InGa2B2As5 (space group R3m) was studied in PET-MAD-S 1.6 (machine-learned potential), where its elastic constant C44 equals 48.01 GPa, its Poisson's ratio (Hill average) equals 0.234, its Vickers hardness (empirical estimate) equals 7.492 GPa, its longitudinal speed of sound in a polycrystal equals 5.136 km/s, its transverse speed of sound in a polycrystal equals 3.027 km/s and its elastic Debye temperature equals 368.2 K.

Within GGA-PBEsol, orthorhombic MgO2Zn (space group Pmmn, no. 59) (-0.75% biaxial strain in the (100) plane) is found to have an energy relative to the unstrained cell of 1.500 meV/atom and a mean in-plane stress, positive in tension of -2.652 GPa.

Within DD-RSH-CAM, orthorhombic Ge3Pt4SiTi4 (space group Amm2, no. 38) is found to have a computed band gap of 1.41 eV.

trigonal FNa2O2Rh (space group P-3m1, no. 164) was studied in GGA-PBEsol, where its volume equals 11.1 Å³ per atom.

Within r2SCAN meta-GGA, monoclinic B2Fe2Ga (space group P2/m, no. 10) is found to have a volume of 9.1 Å³ per atom.

BaPdAlIn (space group R3m) (on the lattice of BaPdZnIn) was studied in PET-MAD-S 1.6 (machine-learned potential), where its lowest optical phonon at the zone centre (negative if imaginary) equals 77.11 cm⁻¹.

Within r2SCAN meta-GGA, LiNbO3-type zinc metatitanate (space group R3c, no. 161) (-1.5% uniaxial strain along [0001]) is found to have a volume of 10.2 Å³ per atom.

orthorhombic niobium digermanide (space group Fddd, no. 70) was studied in HSE06 hybrid DFT, where its formation energy equals -0.37 eV per atom. As measured, NbGe2 (P6222) has a formation enthalpy of -20.8 kcal/mol, or -0.301 eV/atom (298 K).

Within vdW-DF3-opt2, orthorhombic AuMg3Zn2 (space group Amm2, no. 38) is found to have a density of states within about 0.2 eV of the Fermi level of 0.257 states/eV per atom.

Within r2SCAN meta-GGA, rhombohedral lanthanum lutetium oxide (space group R-3, no. 148) (remark: without LO-TO splitting) is found to have a highest zone-center phonon of 571 cm⁻¹.

triclinic Cs2Ge2S4SeTe (space group P1, no. 1) was studied in r2SCAN meta-GGA, where its electron effective mass equals 0.93 electron masses.

ST12 elemental silicon was studied in r2SCAN meta-GGA, where its static dielectric constant equals 19.2. Experiment gives Si (Fd-3m) a static permittivity of 11.9 (DC).

Within PET-OMat-S (machine-learned potential), tetragonal NbTi2Zn (space group I4/mmm, no. 139) is found to have a bulk modulus of 124 GPa.

Within r2SCAN meta-GGA, rhombohedral PbS4TeZn4 (space group R3m, no. 160) is found to have a computed band gap of 0.28 eV.

tetragonal Cs2Se4TlV (space group I-42m, no. 121) (-1.5% uniaxial strain along [110]) was studied in DFT-LDA, where its volume equals 31.9 Å³ per atom.

Within r2SCAN+rVV10, rhombohedral In3O6Sc (space group R3, no. 146) (on the lattice of YIn3O6) is found to have a computed band gap of 2.43 eV.

Within HSE06 hybrid DFT, trigonal CNNb2Ta2 (space group P3m1, no. 156) (+2% biaxial strain in the (0001) plane) is found to have a density of states within about 0.2 eV of the Fermi level of 0.326 states/eV per atom, an energy relative to the unstrained cell of 16.31 meV/atom and a mean in-plane stress, positive in tension of 8.969 GPa.

Within HSE06 hybrid DFT, tetragonal Ge4Hf4S3Se (space group I4mm, no. 107) is found to have an energy of mixing from HfGeSe and HfGeS in the P4/nmm structure of 10.40 meV/atom.

Within optB88-vdW, tetragonal AuHf5 (space group P4/mmm, no. 123) (remark: doubtful: it includes the strain energy of another functional's geometry) is found to have a formation energy of -0.18 eV per atom.

Within HSE06 hybrid DFT, orthorhombic Ga2Zr (space group Cmcm, no. 63) is found to have a lowest optical phonon at the zone centre (negative if imaginary) of 69.57 cm⁻¹.

orthorhombic CuSi (space group Immm, no. 71) (at 5 GPa) was studied in r2SCAN meta-GGA, where its volume equals 13.3 Å³ per atom.

tetragonal Al2FeMn (space group P4/mmm, no. 123) was studied in MN12-SX, where its magnetic moment equals 0.68 μB per atom. Experimentally, Al2FeMn (alloy, Pm-3m) has a saturation moment per atom of 0.4725 μB (5 K, vibrating sample magnetometry).

Within r2SCAN meta-GGA, In3Ga2As4Sb (space group R3m) (at 4.5 GPa) is found to have a volume of 25.7 Å³ per atom.

Within DFT-LDA, NbPd (space group Pmma) is found to have a density of states within about 0.2 eV of the Fermi level of 0.928 states/eV per atom and a mean Fermi velocity of 3.903 10⁵ m/s.